{"formula": "Rb2TiF4Cl2", "sg": "C2/m, No. 12", "xc": "r²SCAN", "remark": "without LO-TO splitting", "highest phonon wavenumber at q = 0 (without LO–TO splitting) [cm-1]": 599}
{"formula": "Cs2Pd2PtSe4", "sg": "Fmmm, No. 69", "case": "+1.5% biaxial strain parallel to (010), zero out-of-plane strain", "xc": "HSE06", "calculated electronic band gap [eV]": 1.86}
{"formula": "HfNiCuIn", "sg": "F-43m, No. 216", "case": "(001) plane strained biaxially by -2%", "xc": "PBEsol", "lowest optical phonon frequency at Γ (imaginary shown as negative) [cm-1]": 133.9}
{"formula": "lanthanum orthoniobate", "sg": "I41/amd, No. 141", "xc": "HSE06", "remark": "without LO-TO splitting", "highest phonon wavenumber at q = 0 (without LO–TO splitting) [cm-1]": 895, "measured": "LaNbO4 (monoclinic fergusonite, C2/c): highest zone-centre phonon = 803.4 cm⁻¹ (powder, 300 K, Raman spectroscopy)"}
{"formula": "Cu3TaSe3Te", "sg": "R3m, No. 160", "xc": "PBEsol", "hole effective mass mh* harmonically averaged over directions [m₀]": 0.485, "VRH shear modulus G [GPa]": 25.28, "isotropic Young's modulus in the Voigt–Reuss–Hill (VRH) scheme [GPa]": 62.56, "stiffness matrix element C11 [GPa]": 69.01, "stiffness matrix element C12 [GPa]": 20.28}
{"formula": "Ti2Os", "sg": "P-3m1, No. 164", "xc": "HSE06", "formation enthalpy [eV per atom]": -0.64}
{"formula": "Ba2SrMgS4", "sg": "P2/m, No. 10", "xc": "PBEsol", "hole effective mass mh* harmonically averaged over directions [m₀]": 0.509, "VRH shear modulus G [GPa]": 27.08, "isotropic Young's modulus in the Voigt–Reuss–Hill (VRH) scheme [GPa]": 69.28, "Poisson's ratio from the Hill-averaged bulk and shear moduli": 0.279, "polycrystalline longitudinal sound velocity [km s⁻¹]": 4.699}
{"formula": "Zr3PtCu2Al3", "sg": "P-62m, No. 189", "xc": "PBEsol", "electrical resistivity at 300 K [μΩ cm]": 54.9}
{"formula": "In2Al3P4Sb", "sg": "R3m", "case": "+1% biaxial strain in the (11-20) plane", "xc": "LDA", "average volume per atom [Å^3/atom]": 24.1}
{"formula": "InGa5N6", "sg": "P3m1", "xc": "MACE-MPA-0+D3(BJ) (machine-learned potential)", "formation enthalpy [eV per atom]": -0.49}
{"formula": "MgK2ZnH6", "sg": "Fm-3m", "xc": "LDA", "average volume per atom [Å^3/atom]": 11.4}
{"formula": "HfTi2S6", "sg": "P-31m, No. 162", "case": "(0001) plane strained biaxially by -1.5%", "xc": "HSE06+D3(BJ)", "average volume per atom [Å^3/atom]": 18.6}
{"formula": "iron metagermanate", "sg": "Pmma, No. 51", "xc": "HSE06", "magnetic moment per atom [Bohr magnetons per atom]": 0.80}
{"formula": "Zr2WIn", "sg": "P4/mmm", "xc": "PET-OMat-S (machine-learned potential)", "VRH shear modulus G [GPa]": 50.49, "isotropic Young's modulus in the Voigt–Reuss–Hill (VRH) scheme [GPa]": 132.1, "stiffness matrix element C11 [GPa]": 194.1, "stiffness matrix element C12 [GPa]": 97.57, "stiffness matrix element C13 [GPa]": 87.68, "stiffness matrix element C33 [GPa]": 128.5}
{"formula": "V2PtS4Se2", "sg": "P3m1, No. 156", "xc": "rVV10", "formation enthalpy [eV per atom]": -0.68}
{"formula": "Pd2Al", "sg": "Cmc21", "case": "on the lattice of Au2Al", "xc": "r2SCAN-L", "calculated electronic band gap [eV]": 0.00}
{"formula": "Ta2W2Ru", "sg": "C2/m, No. 12", "xc": "PET-MAD-S 1.6 (machine-learned potential)", "formation enthalpy [eV per atom]": -0.10}
{"formula": "KTlSSe", "sg": "I212121, No. 24", "xc": "MACE-MPA-0 (machine-learned potential)", "remark": "without LO-TO splitting", "highest phonon wavenumber at q = 0 (without LO–TO splitting) [cm-1]": 270}
{"formula": "Mg2PbSiP4", "sg": "I-4, No. 82", "xc": "r²SCAN", "hole effective mass mh* harmonically averaged over directions [m₀]": 0.348}
{"formula": "Nb2CrFe", "sg": "Fm-3m, No. 225", "xc": "MACE-MPA-0 (machine-learned potential)", "VRH shear modulus G [GPa]": 57.26, "isotropic Young's modulus in the Voigt–Reuss–Hill (VRH) scheme [GPa]": 157.6, "stiffness matrix element C11 [GPa]": 359.1, "stiffness matrix element C12 [GPa]": 138.5, "stiffness matrix element C44 [GPa]": 35.72, "Poisson's ratio from the Hill-averaged bulk and shear moduli": 0.376}
{"formula": "SrZn2AlGe", "sg": "I4mm, No. 107", "xc": "LDA", "DOS within ~0.2 eV of EF [states/eV per atom]": 0.213}
{"formula": "Zr2Hf3Ir", "sg": "R-3m, No. 166", "xc": "PBEsol", "stiffness matrix element C33 [GPa]": 256.3, "stiffness matrix element C44 [GPa]": 62.71, "polarization-averaged intraband plasma energy [eV]": 3.509, "Drude ħω_p (ab-plane component) [eV]": 3.228, "intraband plasma frequency ωp (E ∥ c) [eV]": 4.014, "direction-averaged ρλ [10⁻¹⁶ Ω m²]": 14.20}
{"formula": "VNb6In", "sg": "Pm-3, No. 200", "xc": "SevenNet-0 (machine-learned potential)", "lowest optical phonon frequency at Γ (imaginary shown as negative) [cm-1]": 79.32}
{"formula": "Ti3W5", "sg": "Cmmm, No. 65", "xc": "PBEsol", "Debye temperature from elastic wave velocities [K]": 293.4}